According to DFT-r2SCAN, Al3Zn2Au8 [Cmmm] has a N(E_F) including spin-orbit coupling of 0.29 per eV per atom.
According to r2SCAN+U, BaNi2(PO4)2 [R-3] has a largest sphere-integrated spin magnetic moment of 1.72 μB. As measured, BaNi2(PO4)2 (R-3) has an ordered moment of 2 μB (for Ni, 4.2 K, neutron diffraction).